DFT results

triclinic C30H12O4 [P-1], at 4 GPa
functional: HSE06+D3(BJ)
computed band gap: 1.62 eV
measured: C30H12O4 (P-1): optical gap 2.2 eV (film, UV-vis absorption onset)

tetragonal Co5Al [P4/mmm], on the lattice of Pt5Al
functional: HSE06 hybrid DFT
computed band gap: 0.00 eV

monoclinic Cd5Be3S7Te [Cm], -3% uniaxial strain along [010]
functional: r2SCAN0
computed band gap: 3.11 eV

orthorhombic Ni2Cu3 [Immm], +2% biaxial strain in the (100) plane, other dimensions held
functional: HSE06 hybrid DFT
computed band gap: 0.00 eV

orthorhombic Mo2WPt6Cu3 [Cmmm], +2% biaxial strain in the (001) plane
functional: MS0
computed band gap: 0.00 eV

monoclinic LuTi3C3 [Cc]
functional: r2SCAN+SOC
computed band gap: 0.00 eV

orthorhombic CuCoSnS4 [Imma]
functional: AM05
computed band gap: 0.17 eV

T′-type La-326, +2.4% biaxial strain in the (001) plane, other dimensions held
functional: GAM
computed band gap: 0.00 eV

AgNiI4 [C2], +1.5% shear strain between [010] and [100]
functional: DFT (PBEsol)
computed band gap: 0.00 eV

monoclinic Zn4SnTe4Se [Cm]
functional: DFT-LDA
computed band gap: 1.01 eV

cubic niobium diarsenide (NbAs2) [Pa-3]
functional: DFT-LDA
computed band gap: 0.00 eV
measured: NbAs2 (C2/m): band gap 0 eV (a metal, no gap)

tetragonal Ta4Zr3W [P4/mmm]
functional: r2SCAN meta-GGA
computed band gap: 0.00 eV

Ge3Ga2Se3Te3 [R3m]
functional: DFT-LDA
computed band gap: 0.00 eV

monoclinic Sr4MgZnSb4 [Cm], -0.75% biaxial strain in the (001) plane
functional: HSE06 hybrid DFT
computed band gap: 1.21 eV

monoclinic In3Ga4P6As [Cm], -2.25% biaxial strain in the (100) plane
functional: LAK
computed band gap: 1.88 eV

tetragonal Li8Ge [I4/mmm]
functional: HSE12s
computed band gap: 0.00 eV

orthorhombic TiSn2 [Fddd]
functional: HSEsol
computed band gap: 0.00 eV

monoclinic Zn3Si2GeP6 [C2]
functional: r2SCAN meta-GGA
computed band gap: 0.89 eV

monoclinic SrSn2NiF8 [P2/m]
functional: HSE06 hybrid DFT
computed band gap: 3.39 eV

Sc2C [P-3m1]
functional: WC
computed band gap: 0.00 eV

AlN [Fm-3m], -3% uniaxial strain along [110]
functional: HSE12
computed band gap: 6.47 eV
measured: unstrained AlN (2H, P63mc): band gap 6.2 eV (300 K)

cubic UAgCu4 [F-43m]
functional: DFT (PBEsol)
remark: not the ground state
computed band gap: 0.00 eV
measured: band gap 0 eV (a metal, no gap)

monoclinic Ag2CdSiS3Te [Cm]
functional: r2SCAN meta-GGA
computed band gap: 0.95 eV

triclinic Cu4P3Te4 [P-1]
functional: HSE06 hybrid DFT
computed band gap: 1.16 eV